Simulation summary

compound & space group & case & theory & remark & result & experimental value \\
\hline
scheelite-type NaLaW2O8 & I-4, tetragonal & - & an optimally tuned hybrid with spin-orbit coupling & - & calculated Eg 6.5 eV & NaLaW2O8 (I41/a): optical gap 4.07 eV (powder, UV absorption spectroscopy) \\
KNpTe2 & R-3m, rhombohedral & - & DFT (PBE) & - & highest magnetic moment on any atom 3.88 Bohr magnetons; saturation magnetization 0.31 T; magnitude of the spin polarization at the Fermi level 100 %; energy advantage of parallel spin alignment over the best alternative arrangement 0.0 meV per magnetic atom & - \\
orthorhombic CsCaI3 & Pnma & - & r²SCAN+rVV10 & - & net spin moment 0.0 μ_B/atom & - \\
VPdBe & Pnma, orthorhombic & - & r2SCAN meta-GGA & - & net spin moment 0.0 μ_B/atom & - \\
FeNbSe2 & P3m1, trigonal & - & r²SCAN+rVV10 & - & net spin moment 0.0 μ_B/atom & - \\
V4HO5 & C2 & - & HSE06 hybrid DFT & - & formation enthalpy -2.3 eV per atom & - \\
Cs2RhPdH6 & Fm-3m, cubic & - & r2SCAN meta-GGA & - & D_calc 5.60 g/cc; crystal binding energy relative to isolated atoms 2.49 eV per atom; DOS(EF) 0.18 per eV per atom & - \\
SrAg2Ta2O7 & I4/mmm & - & r²SCAN+rVV10 & - & formation enthalpy -2.5 eV per atom & - \\
NaVReO6 & F-43m, cubic & - & DFT (PBE) & - & calculated Eg 0.0 eV & - \\
Li8V9O12(AsO4)7 & Pm & - & r²SCAN+U & the magnetic order is undecided & net spin moment 0.1 μ_B/atom & - \\
hexagonal Ge2Sb2Te5 & P-3m1, trigonal & - & r²SCAN+D4 & - & volume per atom 30 Å³ per atom & - \\
chromatite (CaCrO4) & - & - & DFT (PBE) & - & formation enthalpy -2.4 eV per atom & formation enthalpy -1402 kJ/mol, or -2.422 eV/atom (powder, 298 K, solid/gas equilibrium) \\
CoNiPt3Cu & P-6, hexagonal & - & r2SCAN meta-GGA & - & volume per atom 14 Å³ per atom & - \\
Cs2KAu3Bi2 & R-3m & - & r²SCAN+rVV10 & - & volume per atom 34 Å³ per atom & - \\
ordered AgSe3.5S5.5 & P1, triclinic & - & DFT (PBE) & - & calculated Eg 1.3 eV & - \\
K4SnTe4 & P-421c & - & DFT (PBE) & - & volume per atom 44 Å³ per atom & - \\
IrSi & P213 & - & r2SCAN meta-GGA & - & net spin moment 0.0 μ_B/atom & - \\
PtBrCl & P-1, triclinic & - & DD-r²SCANH with spin-orbit coupling & - & excess of the smallest direct bandgap over the fundamental bandgap at the DD-r2SCANH level 0.35 eV & - \\
KRe2ON3 & Pm, monoclinic & spin polarization neglected & r²SCAN+rVV10 & - & volume per atom 13 Å³ per atom & - \\
beta2-Na2ThF6 & - & - & HSE06 hybrid DFT & - & calculated smallest direct band-gap energy Eg,dir 9.10 eV; D_calc 5.41 g/cc; E_compound − E_competing phases -25 meV/atom & - \\
MoFeP & Pnma, orthorhombic & spin polarization neglected & r2SCAN meta-GGA & - & D_calc 8.50 g/cc; crystal binding energy relative to isolated atoms 5.01 eV per atom; DOS(EF) 0.76 per eV per atom & - \\
CsTlF3 & C2/m, monoclinic & - & HSE06 hybrid DFT & - & calculated Eg 3.4 eV & - \\
C15 HfW2 & - & - & DFT (PBE) & - & G 95 GPa; modulus of elasticity 249 GPa & - \\
Sm2(CN2)3 & C2/m, monoclinic & - & r2SCAN meta-GGA & - & D_calc 4.67 g/cc; E_compound − E_competing phases -274 meV/atom & - \\
CrWO4 & Cmmm, orthorhombic & - & r²SCAN+U & - & volume per atom 11 Å³ per atom & - \\
PbZrF6 & Cmme, orthorhombic & - & DD-r²SCANH with spin-orbit coupling & - & calculated Eg 7.9 eV & - \\
Mn3C4Sb & C2/m, monoclinic & - & r²SCAN+rVV10 & - & volume per atom 15 Å³ per atom & - \\
CrVO4-type InPO4 & Cmcm, orthorhombic & - & r²SCAN+rVV10 & - & G 59 GPa; modulus of elasticity 148 GPa & - \\
V2O3F & Pca2_1, orthorhombic & - & r²SCAN+U+rVV10 & - & volume per atom 11 Å³ per atom & - \\
TlAgSe & Pnma, orthorhombic & - & HSE06 hybrid DFT & - & calculated Eg 1.1 eV & - \\
Ba3SiO & Pnma & - & r²SCAN+rVV10 & - & formation enthalpy -1.4 eV per atom & - \\
ThZrI8 & I-4, tetragonal & - & r²SCAN+rVV10 & - & D_calc 5.97 g/cc; E_compound − E_competing phases 80 meV/atom; crystal binding energy relative to isolated atoms 3.55 eV per atom & - \\